Calculated properties

Q: What does r2SCAN+rVV10 give for RbLaS2 [R-3m]?
A: The calculated band gap is 2.93 eV.
When RbLaS2 (R-3m) is measured, the band gap is 3.84 eV (doped, band edge in photoluminescence excitation).

Q: What does HSE give for GaOF [Pmn21]?
A: The calculated band gap is 4.22 eV.

Q: What does DD-r2SCANH with spin-orbit coupling give for orthorhombic NaAlSeS [Pna2<sub>1</sub>]?
A: The calculated band gap is 5.17 eV.

Task: estimate the HSE result for cubic K<sub>2</sub>RuSnH<sub>6</sub> [Fm-3m].
Answer: calculated band gap 1.25 eV

Q: What does r²SCAN give for tetragonal CePdN [P4/nmm]?
A: The calculated band gap is 0.00 eV.

Task: estimate the HSE result for orthorhombic silver(I) sulfate [Fddd].
Answer: calculated band gap 3.01 eV
Measurements on it find a band gap of 3.86 eV (orthorhombic, powder, 300 K, UV-vis-NIR diffuse reflectance).

Task: estimate the HSE result for Li2B2S5 [Cmcm].
Answer: calculated band gap 3.47 eV

Q: What does HSE give for orthorhombic K<sub>2</sub>CuSb [Cmcm]?
A: The calculated band gap is 1.76 eV.

Q: What does r²SCAN give for orthorhombic K<sub>2</sub>Cu<sub>5</sub>Te<sub>5</sub> [Cmcm]?
A: The calculated band gap is 0.00 eV.

Q: What does DD-r2SCANH with spin-orbit coupling give for zinc-blende ZnSe [F-43m]?
A: The calculated band gap is 2.59 eV.
Measurements on it find a band gap of 2.58 eV (298 K).

Task: estimate the r²SCAN result for tetragonal Sc<sub>4</sub>Pb<sub>2</sub>C [I4/mmm].
Answer: calculated band gap 0.00 eV

Task: estimate the HSE result for orthorhombic NaSnI<sub>3</sub> [Imm2].
Answer: calculated band gap 1.97 eV

Q: What does r2SCAN+rVV10 give for cubic molybdic oxide (MoO<sub>3</sub>) [I23]?
A: The calculated band gap is 1.96 eV.
When MoO3 (Pnma) is measured, the band gap is 3.1 eV (n-type).

Q: What does r²SCAN give for Y2Ti3O9 [P21/m]?
A: The calculated band gap is 2.88 eV.

Task: estimate the r²SCAN result for trigonal aluminium (Al) [P-3m1].
Answer: calculated band gap 0.00 eV
In experiments on Al (Fm-3m), the band gap is 0 eV (a metal, no gap).

Q: What does DD-r2SCANH with spin-orbit coupling give for trigonal SrGaGeH [P3m1]?
A: The calculated band gap is 1.05 eV.

Q: What does HSE give for beta-SnF2 [P212121]?
A: The calculated band gap is 4.30 eV.

Q: What does HSE give for Mn4Se3S [R-3m]?
A: The calculated band gap is 2.38 eV.

Q: What does HSE give for rhombohedral TlCoS<sub>2</sub> [R-3m]?
A: The calculated band gap is 0.00 eV.

Task: estimate the r²SCAN result for K2Hf(AsO4)2 [P-3].
Answer: calculated band gap 4.99 eV

Task: estimate the HSE06+D3 result for ottemannite ditin trisulfide.
Answer: calculated band gap 1.02 eV
In the lab, it shows a band gap of 1.1 eV.

Task: estimate the HSE result for trigonal LaCuTeSe [P3m1].
Answer: calculated band gap 1.83 eV

Q: What does vdW-DF-cx give for rhombohedral scandium triiodide (ScI<sub>3</sub>) [R-3]?
A: The calculated band gap is 1.91 eV.

Task: estimate the r²SCAN result for BaCaSi [Pnma].
Answer: calculated band gap 0.44 eV